{"compound": "Sr₂PdO₃", "space_group": "Immm", "system": "-1% [001] uniaxial strain", "experimental value": "unstrained Sr2PdO3 (Immm): volume = 15.05 Å³/atom (diffraction)", "method": "r2SCAN", "atomic volume [A^3/atom]": 15.1}
{"compound": "InGaO₃", "space_group": "Cm", "system": "-1% [010] uniaxial strain", "method": "PBE", "electron band mass [m_0]": 0.18}
{"compound": "geikielite (MgTiO3)", "space_group": "R-3", "experimental value": "band gap = 3.7 eV (geikielite)", "method": "r2SCANh", "calculated band-gap energy [eV]": 4.92}
{"compound": "27R-silicon carbide", "space_group": "R3m", "system": "+4.5% [0001] uniaxial strain", "experimental value": "unstrained SiC (4H, P63mc): band gap = 3.3 eV (indirect)", "method": "HSE06", "calculated band-gap energy [eV]": 2.70}
{"compound": "InAlPAs", "space_group": "R3m", "method": "PET-OMAD-S (machine-learned potential)", "remark": "without LO-TO splitting", "highest phonon wavenumber at q = 0 (without LO–TO splitting) [cm-1]": 412}
{"compound": "Pt₂NiGe₂", "space_group": "Amm2", "system": "-0.5% [100] uniaxial strain", "method": "PBE", "mean density of states in a window of roughly ±0.2 eV centred on E_F [states/eV per atom]": 0.433, "strain energy per atom [meV per atom]": 0.095, "σ (uniaxial, tension positive) [GPa]": -0.558}
{"compound": "FeNiB", "space_group": "Ima2", "system": "+3.6% (001) biaxial strain, out-of-plane dimension fixed", "method": "WC", "magnetic moment [μB per atom]": 0.76}
{"compound": "TiTaNbCo₉", "space_group": "Amm2", "system": "uniaxial ε_[001] = -4.5%, ε_⊥ = 0", "method": "PET-OMat-S (machine-learned potential)", "strain energy per atom [meV per atom]": 33.08, "σ (uniaxial, tension positive) [GPa]": -21.20}
{"compound": "tetragonal hafnia", "experimental value": "HfO2 (P21/c): volume = 11.53 Å³/atom (diffraction)", "method": "PBE", "atomic volume [A^3/atom]": 11.3}
{"compound": "WV2ReS8", "space_group": "P-6m2", "method": "vdW-DF-C09", "remark": "doubtful", "atomic volume [A^3/atom]": 16.7}
{"compound": "Al₂NP", "space_group": "P-4m2", "method": "LDA", "G_H [GPa]": 67.81, "E_Hill [GPa]": 173.1, "elastic modulus C11 [GPa]": 240.9, "elastic modulus C12 [GPa]": 68.99, "elastic modulus C13 [GPa]": 100.8}
{"compound": "Ge₂Si₃", "space_group": "Cm", "system": "ε_biax = -3% in the (010) plane", "method": "CHGNet 0.3.0 (machine-learned potential)", "atomic volume [A^3/atom]": 21.3}
{"compound": "InAl₂GaAs₃Sb", "space_group": "Cm", "system": "Cm-ordered, unlike-pair fraction 46%", "method": "PBEsol", "remark": "doubtful: it relaxed to a cell whose proportions differ from the given one's by over 8%", "atomic volume [A^3/atom]": 25.5}
{"compound": "antiperovskite Ca3SnO", "space_group": "Pm-3m", "method": "PBEsol", "bulk modulus B_0 [GPa]": 60}
{"compound": "CaInNH2", "space_group": "P-6m2", "system": "at 1 GPa", "method": "PBE0", "calculated E_g^dir [eV]": 2.244}
{"compound": "Fe₃Co₄Ni₅", "space_group": "Pmm2", "method": "SevenNet-l3i5 (machine-learned potential)", "atomic volume [A^3/atom]": 11.0}
{"compound": "MnGe", "space_group": "P213", "system": "-0.75% biaxial strain in the (001) plane", "method": "PBEsol", "ρ [g/cc]": 8.345, "mean NN distance [Å]": 2.379, "shortest Ge–X distance (X in the first shell) [Å]": 2.379, "distance from Ge to its farthest first-shell neighbor [Å]": 2.899, "out-of-plane strain ε_⊥ for the (001) orientation [%]": 0.439}
{"compound": "CoPd₂Ni", "space_group": "Pmm2", "method": "MACE-MPA-0 (machine-learned potential)", "G_H [GPa]": 68.42, "E_Hill [GPa]": 182.4, "ν_VRH": 0.333, "v_L (polycrystal) [km s⁻¹]": 5.164, "transverse wave speed c_T in a polycrystalline solid [km s⁻¹]": 2.586, "Θ_D (elastic) [K]": 363.5}
{"compound": "CuO", "space_group": "P42/mmc", "system": "+2.4% uniaxial strain along [001], other dimensions held", "method": "PBE", "calculated band-gap energy [eV]": 0.00}
{"compound": "MgAl₂ZrO₆", "space_group": "R32", "system": "at a pressure of 6 GPa", "method": "PBE", "lattice parameter a [Å]": 5.106, "c [Å]": 12.47, "ρ [g/cc]": 4.697, "mean NN distance [Å]": 1.906, "shortest O–X distance (X in the first shell) [Å]": 1.871, "distance from O to its farthest first-shell neighbor [Å]": 2.010}
{"compound": "GaSc₂N₃", "space_group": "P-3m1", "method": "PW91", "calculated E_g^dir [eV]": 2.021}
{"compound": "Ti₃Nb₂VN₆", "space_group": "Amm2", "system": "ε_biax = +3% in the (001) plane", "method": "PBEsol", "mean density of states in a window of roughly ±0.4 eV centred on E_F [states/eV per atom]": 0.480}
{"compound": "MgCdPb₂O₄", "space_group": "Pm", "system": "applied [001]–[010] shear of +1.8%", "method": "PBE", "remark": "doubtful", "hole effective mass (harmonic mean over directions) [m_0]": 2.774}
{"compound": "Ba₂MnTaO₆", "space_group": "P4/mmm", "method": "revTPSS", "magnetic moment [μB per atom]": 0.40}